Computed values

In the lab, AgGaTe2 (I-42d) shows a band gap of 1.32 eV. When chalcopyrite AgGaTe$_{2}$ is calculated with PBEsol, the calculated energy gap is 0.3 eV.
When Sr$_{2}$HfS$_{4}$ (space group Pbam) is calculated with r²SCAN, the calculated energy gap is 1.9 eV.
When SrGe$_{2}$Br$_{5}$Cl (space group Cm) is calculated with B1WC, the calculated energy gap is 3.4 eV.
In the lab, unstrained RuAl (Pm-3m) shows a band gap of 0 eV (metallic, no gap). We ran r²SCAN on RuAl (space group P4mm) (at the lattice parameters of AgAl) and found that its calculated energy gap is 0.0 eV.
When TaZr2TiN4 (space group Pmm2) (on the lattice of HfZr2TiN4) is calculated with GAM, the calculated energy gap is 0.0 eV.
We ran PBEsol on In$_{2}$Al$_{2}$PAs$_{3}$ (space group Pmm2) and found that its calculated energy gap is 0.8 eV.
We ran HSE06 on ScZnIn$_{2}$ (space group P4/mmm) and found that its calculated energy gap is 0.0 eV.
Measurements on unstrained MnNi3 (ordered fcc, Pm-3m) find a band gap of 0 eV (metallic, no gap). When L12 MnNi$_{3}$ (space group Pm$\bar{3}$m) (under biaxial strain of +1.6% in the (001) plane) is calculated with LDA, the calculated energy gap is 0.0 eV.